First-principles data

When Al1 N3 P1 Sb3 [#156] (same cell size and shape as In3AlN3P) is calculated with r²SCAN, the mean distance to the nearest neighbour is 2.113 Å and the mean distance from the Sb site to its first shell of neighbours is 2.293 Å.
When Co1 Ge2 [#58] (same cell size and shape as IrGe2) is calculated with PET-OMat-S (machine-learned potential) (remark: without LO-TO splitting), the highest zone-center phonon frequency is 279 cm-1.
We ran r²SCAN on Mg4 Mn1 Se2 Te3 [#44] (remark: not the ground state) and found that its volume is 30.3 Å³/atom.
When epsilon-Bi2O3 (ε_biax = -1.5% in the (100) plane) is calculated with HSE06, the volume is 19.0 Å³/atom. When unstrained Bi2O3 (Pccn) is measured, the volume is 17.62 Å³/atom (293 K, diffraction).
We ran HSE06+D3(BJ) on Mo1 Re2 S4 Se2 [#187] and found that its net magnetic moment is 0.20 μB/atom.
When As3 B1 N4 [#215] is calculated with r²SCAN, the density of states within about 0.2 eV of the Fermi level is 0.524 states/eV per atom.
When B3PSb2 [P3m1] is calculated with LDA, the formation energy is 0.22 eV/atom.
We ran HSE06 on Cu2 Ga2 Sc1 Y1 [#164] (at 6 GPa) and found that its density of states within about 0.2 eV of the Fermi level is 0.315 states/eV per atom.
When As3 Sb1 Sc4 [#65] is calculated with PBEsol, the formation energy is -1.28 eV/atom.
We ran optB88-vdW on Au1 Br2 K1 [#166] and found that its volume is 43.7 Å³/atom.
We ran HISS on ZrW3B4 [Pmm2] and found that its density of states within about 0.2 eV of the Fermi level is 0.253 states/eV per atom.
We ran r2SCAN+D3(BJ)+SOC on Au8 Hf1 Sc1 Zn2 [#2] (remark: doubtful: it includes the strain energy of another functional's geometry) and found that its formation energy is -0.47 eV/atom.
We ran HSE06 on Ruddlesden-Popper Ba2ZrO4 [#139] (ε_biax = -4.5% in the (001) plane) and found that its theoretical band gap is 4.78 eV.
When Ti2V2W3 [R-3m] is calculated with LDA, the density of states within about 0.2 eV of the Fermi level is 1.433 states/eV per atom.
When Ag1 Be1 O4 V1 [#82] is calculated with r2SCAN+D3(BJ), the static dielectric constant is 8.1.
When Al1 La1 S1 Se1 [#6] is calculated with HSE06 (remark: without LO-TO splitting), the highest zone-center phonon frequency is 331 cm-1.
When 1T-PtTe2 (uniaxial strain ε = +1% along [11-20]) is calculated with PET-OMat-S (machine-learned potential), the lowest optical phonon at the zone centre (negative if imaginary) is 106.5 cm⁻¹.
We ran HSE06+D3(BJ) on I2 O1 S1 [#11] and found that its theoretical band gap is 2.08 eV.
We ran r²SCAN on Li1 Lu1 Ni1 Sn1 [#216] (ε_biax = +1% in the (001) plane) and found that its lowest optical phonon at the zone centre (negative if imaginary) is 141.7 cm⁻¹.
We ran HSE06 on anatase-type TaNO (ε_biax = -1.5% in the (001) plane) and found that its theoretical smallest direct gap is 3.128 eV. Measurements on unstrained TaNO (C2/m) find a smallest direct gap of 2.59 eV (powder, optical).
We ran r²SCAN on Cs2AuCdI [P4/nmm] (at 4 GPa) and found that its lowest optical phonon at the zone centre (negative if imaginary) is 11.59 cm⁻¹.
We ran LDA on B1 Co2 [#140] and found that its density of states within about 0.4 eV of the Fermi level is 1.151 states/eV per atom, its spin polarisation near the Fermi level is -37.51 % and its largest spin moment on one atom is 0.725 μB. In experiments on B1 Co2 (I4/mcm), the ordered moment is 0.764 μB (for Co, saturation magnetization).
When Pb3 S2 Se4 Sn3 [#1] is calculated with r2SCAN+rVV10, the volume is 28.0 Å³/atom.
We ran SCAN on O6 Ru2 Si1 [#162] (remark: doubtful: it includes the strain energy of another functional's geometry) and found that its formation energy is -1.63 eV/atom.
When WAlO4 [C2/m] (+1% biaxial strain in the (010) plane) is calculated with PET-OMat-S+D3(BJ) (machine-learned potential) (remark: doubtful), the lowest optical phonon at the zone centre (negative if imaginary) is 152.8 cm⁻¹.
When Cu2 Mg1 Sr1 Zn2 [#164] is calculated with AM05, the volume is 19.0 Å³/atom.
When scheelite-type CaWO4 (ε_biax = -0.75% in the (001) plane) is calculated with HSE06, the theoretical smallest direct gap is 5.710 eV.
When Li2 Te4 Th1 Zn1 [#10] is calculated with CAM-B3LYP, the lowest optical phonon at the zone centre (negative if imaginary) is -111.3 cm⁻¹.
When As1 Er1 O1 Zn1 [#166] is calculated with HSE06, the net magnetic moment is 0.75 μB/atom.
When Cd1 Te3 Zn2 [#9] (ε_biax = -0.75% in the (001) plane) is calculated with SevenNet-l3i5+D3(BJ) (machine-learned potential), the volume is 30.0 Å³/atom.
When AuCu2Zn [I-4m2] is calculated with WC, the density of states within about 0.2 eV of the Fermi level is 0.283 states/eV per atom and the mean Fermi velocity is 11.48 10⁵ m/s.
When Al9 Nb2 Ti1 [#69] (at 10 GPa) is calculated with r2SCAN+SOC, the density of states within about 0.4 eV of the Fermi level is 0.254 states/eV per atom.